{"formula": "Al2Se3", "sg": "R3", "xc": "GGA-PBEsol", "minimum optical phonon frequency ω_min at the Γ point (imaginary modes negative) [cm-1]": 50.16}
{"formula": "RbLiTa2O6", "sg": "No. 25", "xc": "GGA-PBEsol", "minimum optical phonon frequency ω_min at the Γ point (imaginary modes negative) [cm-1]": 76.50}
{"formula": "Li2SrGa2", "sg": "No. 139", "case": "+3% biaxial strain in the (001) plane", "xc": "GGA-PBEsol", "minimum optical phonon frequency ω_min at the Γ point (imaginary modes negative) [cm-1]": 68.83}
{"formula": "LaLuAl2O6", "sg": "No. 121", "xc": "GGA-PBEsol", "minimum optical phonon frequency ω_min at the Γ point (imaginary modes negative) [cm-1]": -154.1, "mean electronic dielectric constant ε∞": 4.433, "n_avg (long-wavelength limit, mean over directions)": 2.105, "refractive index difference ne − no": 0.073}
{"formula": "Ni3Cu3Al2", "sg": "No. 115", "xc": "EAM (force field)", "minimum optical phonon frequency ω_min at the Γ point (imaginary modes negative) [cm-1]": 104.5}
{"formula": "InGaS3", "sg": "R3c", "xc": "MACE-MPA-0 (machine-learned potential)", "minimum optical phonon frequency ω_min at the Γ point (imaginary modes negative) [cm-1]": 48.25}
{"formula": "TaRuC2", "sg": "No. 123", "xc": "PET-OMat-S (machine-learned potential)", "minimum optical phonon frequency ω_min at the Γ point (imaginary modes negative) [cm-1]": -182.7}
{"formula": "Cu2PdSn", "sg": "F-43m", "xc": "PET-OMat-S (machine-learned potential)", "minimum optical phonon frequency ω_min at the Γ point (imaginary modes negative) [cm-1]": 114.2}
{"formula": "Ba3LaPb2", "sg": "No. 71", "xc": "MACE-MPA-0 (machine-learned potential)", "minimum optical phonon frequency ω_min at the Γ point (imaginary modes negative) [cm-1]": 29.12}
{"formula": "Sc3BSn", "sg": "Pm-3m", "case": "on the lattice of Sc3BPb", "xc": "PET-MAD-S 1.6 (machine-learned potential)", "minimum optical phonon frequency ω_min at the Γ point (imaginary modes negative) [cm-1]": 121.5}
{"formula": "w-BN", "case": "+1.6% biaxial strain in the (11-20) plane, other dimensions held", "xc": "GGA-PBEsol", "minimum optical phonon frequency ω_min at the Γ point (imaginary modes negative) [cm-1]": 464.3, "mean electronic dielectric constant ε∞": 4.683, "n_avg (long-wavelength limit, mean over directions)": 2.164, "observed": "unstrained BN (F-43m): electronic permittivity = 4.5; unstrained BN (zinc blende, F-43m): refractive index = 2.1 (300 K, infrared)"}
{"formula": "HgInGaTe4", "sg": "No. 82", "case": "+2.25% biaxial strain in the (001) plane, other dimensions held", "xc": "r2SCAN meta-GGA", "minimum optical phonon frequency ω_min at the Γ point (imaginary modes negative) [cm-1]": 38.08}
{"formula": "layered hexagonal AlN", "xc": "GGA-PBE", "remark": "doubtful", "minimum optical phonon frequency ω_min at the Γ point (imaginary modes negative) [cm-1]": 232.7}
{"formula": "Sr2HfSnO6", "sg": "No. 225", "case": "at 4 GPa", "xc": "GGA-PBE", "minimum optical phonon frequency ω_min at the Γ point (imaginary modes negative) [cm-1]": -169.7}
{"formula": "β-Sn3N4", "sg": "No. 176", "xc": "PET-OMAD-S (machine-learned potential)", "minimum optical phonon frequency ω_min at the Γ point (imaginary modes negative) [cm-1]": -267.4}
{"formula": "NbMo", "sg": "No. 65", "xc": "BLYP", "minimum optical phonon frequency ω_min at the Γ point (imaginary modes negative) [cm-1]": 170.1}
{"formula": "Al4PAs3", "sg": "No. 25", "xc": "GFN1-xTB (tight binding)", "minimum optical phonon frequency ω_min at the Γ point (imaginary modes negative) [cm-1]": 58.07}
{"formula": "Au3CdPb", "sg": "No. 156", "xc": "PET-OMAD-S (machine-learned potential)", "minimum optical phonon frequency ω_min at the Γ point (imaginary modes negative) [cm-1]": 44.69}
{"formula": "rutile (TiO2)", "case": "+1% biaxial strain in the (001) plane", "xc": "r2SCAN meta-GGA", "remark": "doubtful: two programs disagree under PBEsol", "minimum optical phonon frequency ω_min at the Γ point (imaginary modes negative) [cm-1]": 20.99}
{"formula": "TiN", "case": "+3% shear strain between [001] and [110]", "xc": "MEAM (force field)", "minimum optical phonon frequency ω_min at the Γ point (imaginary modes negative) [cm-1]": 542.5}
{"formula": "ZnAlPS", "sg": "No. 160", "xc": "GGA-PBEsol", "minimum optical phonon frequency ω_min at the Γ point (imaginary modes negative) [cm-1]": 82.86}
{"formula": "BaMnS3", "sg": "P63/mmc", "xc": "MACE-MPA-0 (machine-learned potential)", "minimum optical phonon frequency ω_min at the Γ point (imaginary modes negative) [cm-1]": 45.09}
{"formula": "La2MnVO6", "sg": "P4/mmm", "xc": "MACE-MPA-0 (machine-learned potential)", "minimum optical phonon frequency ω_min at the Γ point (imaginary modes negative) [cm-1]": -86.36}
{"formula": "GaAlAs2", "sg": "P3m1", "case": "+1% biaxial strain in the (0001) plane", "xc": "GFN1-xTB (tight binding)", "minimum optical phonon frequency ω_min at the Γ point (imaginary modes negative) [cm-1]": 44.32}